{"formula": "ordered Hf0.5Zr0.25Ti0.25O2", "sg": "I-42m", "xc": "RPBE", "computed smallest direct gap [eV]": 3.608}
{"formula": "Ga4Al2P5As", "sg": "Cm", "case": "+2% biaxial strain in the (001) plane, other dimensions held", "xc": "GW (G0W0@PBE)", "computed smallest direct gap [eV]": 1.972}
{"formula": "sphalerite-type CdSe", "case": "at 2 GPa", "xc": "r²SCAN", "computed smallest direct gap [eV]": 1.100, "observed": "CdSe (zincblende, F-43m) at ambient pressure: band gap 1.7 eV (300 K)"}
{"formula": "pyrochlore Bi2Sn2O7", "case": "at 3 GPa", "xc": "HSE06@PBE", "computed smallest direct gap [eV]": 4.152}
{"formula": "ordered MoSe0.5Te1.5", "sg": "P3m1", "xc": "LDA", "computed smallest direct gap [eV]": 0.917}
{"formula": "ilmenite-type ZnSnO3", "sg": "R-3", "xc": "r2SCANh", "computed smallest direct gap [eV]": 2.893, "observed": "optical gap 3.7 eV (at an unstated temperature, by optical absorption)"}
{"formula": "C", "sg": "Fd-3m", "case": "-1.5% uniaxial strain along [110]", "xc": "LDA", "computed smallest direct gap [eV]": 5.320, "observed": "unstrained C (diamond, Fd-3m): smallest direct gap 7.02 eV (single crystal, 295 K, type IIb, optical)"}
{"formula": "ordered Ga0.75Al0.25N", "sg": "P3m1", "xc": "GGA-PBE", "computed smallest direct gap [eV]": 2.391, "observed": "Ga0.75Al0.25N (alloy, P63mc): band gap 3.95 eV (film, 106 nm, 300 K, spectroscopic ellipsometry)"}
{"formula": "ordered MgCdPBr0.5Cl0.5", "sg": "C2", "xc": "GGA-PBE", "computed smallest direct gap [eV]": 1.976}
{"formula": "ZnIn2Se4", "sg": "I-4", "xc": "HSE06@PBE", "computed smallest direct gap [eV]": 1.800, "observed": "smallest direct gap 1.82 eV (thiogallate, 300 K, optical)"}
{"formula": "CdS", "sg": "P6_3mc", "case": "+0.75% uniaxial strain along [0001]", "xc": "GGA-PBE", "computed smallest direct gap [eV]": 1.164, "observed": "unstrained CdS (sphalerite, F-43m): band gap 2.42 eV (298 K)"}
{"formula": "t-ZrO2", "case": "-1.2% biaxial strain in the (001) plane", "xc": "GGA-PBE", "computed smallest direct gap [eV]": 4.248, "observed": "ZrO2 (tetragonal, P42/nmc): smallest direct gap 5.87 eV (film, nanostructure, 5 nm layers in Al2O3 nanolaminate, Al2O3 absorption subtracted, optical transmission and reflection)"}
{"formula": "BaPbZr2O6", "sg": "Pmm2", "case": "+1.5% biaxial strain in the (001) plane", "xc": "LDA", "computed smallest direct gap [eV]": 3.465}
{"formula": "TiO2", "sg": "Fd-3m", "case": "-2.4% uniaxial strain along [001]", "xc": "HSE06", "computed smallest direct gap [eV]": 4.729, "observed": "unstrained TiO2 (anatase, I41/amd): smallest direct gap 3.98 eV (experiment quoted from earlier work)"}
{"formula": "ordered Hf0.25Zr0.5Ti0.25O2", "sg": "Pmm2", "xc": "optB86b-vdW", "computed smallest direct gap [eV]": 1.787}
{"formula": "ScNbO4", "sg": "Cmmm", "xc": "r²SCAN", "computed smallest direct gap [eV]": 2.564, "observed": "ScNbO4 (monoclinic wolframite-type, P2/c): band gap 4.8 eV (powder, UV-vis diffuse reflectance)"}